We ran LDA on SmTe (P63/mmc) (started as wurtzite) and found that its density is 5.931 g/cm³, its mean distance to the nearest neighbour is 3.097 Å, its lattice constant a is 5.365 Å, its lattice constant c is 6.244 Å and its shortest distance from Sm to another atom is 3.097 Å. In experiments on SmTe (NaCl type, Fm-3m), the density is 6.4391 g/cm³ (powder, 300 K, X-ray diffraction).

When orthorhombic SnV2SiO8 (Imm2) is calculated with MACE-MPA-0 (machine-learned potential), the bulk modulus is 225 GPa.

We ran GGA-PBE on hexagonal Sn2Mo (P6222) and found that its elastic constant C33 is 238.8 GPa, its elastic constant C44 is 60.12 GPa, its Poisson's ratio (Hill average) is 0.258, its longitudinal speed of sound in a polycrystal is 4.761 km/s, its transverse speed of sound in a polycrystal is 2.719 km/s and its elastic Debye temperature is 330.4 K.

When cubic Tl3Au (Pm-3n) is calculated with GGA-PBE (remark: doubtful), the density of states within about 0.2 eV of the Fermi level is 0.394 states/eV per atom.

When tetragonal Sn2NiCa2O7 (P-421m) is calculated with PBE+U, the formation energy is -2.17 eV per atom.

When PbCdSSe (R3m) (-1.5% biaxial strain in the (0001) plane) is calculated with PBE0, the calculated band gap is 1.61 eV.

When trigonal CuNaCl2 (P3m1) is calculated with LDA, the electron effective mass is 0.32 electron masses.

We ran PET-OMAD-S (machine-learned potential) on InAlB2Sb4 (Cm) (-1% biaxial strain in the (001) plane) and found that its energy relative to the unstrained cell is 1.724 meV/atom and its mean in-plane stress, positive in tension is -1.175 GPa.

When CrMoO6 (Pm) is calculated with rVV10 (remark: doubtful), the hole mass (harmonic mean over directions) is 1.732 m_e.

When cubic Sc2CdO4 (Fd-3m) is calculated with WC, the electron effective mass is 0.35 electron masses.

We ran r²SCAN on tetragonal MnBaSb2 (I4/mmm) (+2.4% (100) biaxial strain) and found that its calculated band gap is 0.00 eV.

When monoclinic In4Ag (C2/m) is calculated with GGA-PBEsol, the density is 8.068 g/cm³, the mean distance to the nearest neighbour is 3.057 Å, the lattice constant a is 5.586 Å, the lattice constant b is 3.262 Å, the lattice constant c is 12.84 Å and the β of the conventional cell is 93.92 °.

We ran PET-OMAD-S (machine-learned potential) on YHg (Pm-3m) and found that its shear modulus (Hill average) is 26.66 GPa, its Young's modulus (Hill average) is 70.63 GPa, its elastic constant C11 is 90.44 GPa, its elastic constant C12 is 55.45 GPa, its elastic constant C44 is 35.36 GPa and its Poisson's ratio (Hill average) is 0.325.

We ran LDA on hexagonal PtFe (P-6m2) (at p = 8 GPa) and found that its density of states within about 0.2 eV of the Fermi level is 0.851 states/eV per atom, its mean Fermi velocity is 3.772 10⁵ m/s, its spin polarisation near the Fermi level is -16.61 % and its largest spin moment on one atom is 2.618 μB. Experimentally, PtFe (CuAuI type, P4/mmm) at ambient pressure has an ordered moment of 2.8 μB (for Fe, 300 K, atomically ordered).

We ran r2SCAN+D3(BJ) on MgGeN2 (P3m1) (remark: doubtful) and found that its hole mass (harmonic mean over directions) is 0.662 m_e.

When hexagonal Lu2Si3O9 (P63/mcm) is calculated with GGA-PBE (remark: doubtful: it includes the strain energy of another functional's geometry), the formation energy is -2.96 eV per atom.

We ran GFN1-xTB (tight binding) on tetragonal Ti8N5 (P-4m2) (+0.75% (100) biaxial strain) and found that its volume is 11.3 Å³ per atom.

We ran r²SCAN on cubic Cd3ZnO4 (P-43m) (+0.75% strain applied along the [001] axis) and found that its calculated smallest direct gap is 0.175 eV. Experiment gives unstrained Cd3ZnO4 (alloy, Fm-3m) an optical gap of 2.8 eV.

We ran GGA-PBE on cubic Co3Lu3Sb4 (I-43d) and found that its magnetic moment is 0.05 μB per atom.

We ran HSE06@PBE on monoclinic SnSi2O6 (C2) (at p = 6 GPa) and found that its calculated smallest direct gap is 5.545 eV.

We ran GGA-PBE on monoclinic Pd3PtSr2As4 (Cm) (-2.4% (001) biaxial strain) and found that its lattice constant a is 10.90 Å, its lattice constant b is 4.368 Å, its lattice constant c is 9.213 Å, its density is 8.135 g/cm³, its mean distance to the nearest neighbour is 2.654 Å and its shortest distance from Pt to its first shell of neighbours is 2.491 Å.

When a sheet of PbSe is calculated with GGA-PBEsol, the electron affinity is 3.29 eV.

We ran GGA-PBE on monoclinic NaRbH2O2 (Pm) (-3% strain applied along the [001] axis) and found that its energy relative to the unstrained cell is 1.277 meV/atom and its uniaxial stress, positive in tension is -0.723 GPa.

We ran PBE+U on monoclinic V4CrCs2O13 (Cm) and found that its largest spin moment on one atom is 2.030 μB.

When trigonal AlGaAs2 (P3m1) is calculated with revPBE+SOC, the electron effective mass is 0.09 electron masses.

We ran GGA-PBEsol on trigonal PdTe2 (P-3m1) (+3.6% (0001) biaxial strain, out-of-plane dimension fixed) (remark: without LO-TO splitting) and found that its highest zone-center phonon is 165 cm⁻¹.

When WMoO6 (P21) (+2.4% biaxial strain in the (001) plane) is calculated with PBE0@PBE, the calculated band gap is 3.46 eV.

We ran GGA-PBEsol on 2H-SiGe (+1.6% (10-10) biaxial strain) (remark: doubtful: the gap is so narrow that the bands may be crossed or inverted) and found that its calculated band gap is 0.13 eV. As measured, Si0.5Ge0.5 (alloy, amorphous) has an optical gap of 1.45 eV (film, hydrogenated a-Si,Ge:H, about 50 at.% Ge, glow discharge, Tauc plot).

When tetragonal AlIn2Lu (P4/mmm) is calculated with PET-MAD-S 1.6 (machine-learned potential), the elastic constant C44 is 38.74 GPa, the Poisson's ratio (Hill average) is 0.270, the longitudinal speed of sound in a polycrystal is 3.679 km/s, the transverse speed of sound in a polycrystal is 2.067 km/s and the elastic Debye temperature is 245.7 K.

When rhombohedral Ni2TiSrSb2 (R3m) is calculated with GGA-PBEsol, the formation energy is -0.63 eV per atom.

We ran rev-vdW-DF2 on hexagonal GaN (P-6m2) and found that its shear modulus (Hill average) is 43.39 GPa, its Young's modulus (Hill average) is 112.0 GPa, its elastic constant C11 is 395.4 GPa, its elastic constant C12 is 215.5 GPa and its elastic constant C13 is 20.46 GPa. Experiment gives GaN (P63mc) a shear modulus of 120 GPa (isotropic average) and a Young's modulus of 323 GPa (single crystal, 298 K).

When rock-salt PbTe is calculated with LDA, the calculated band gap is 0.58 eV. Experiment gives it a band gap of 0.19 eV (rock salt, 4 K, earlier experiment).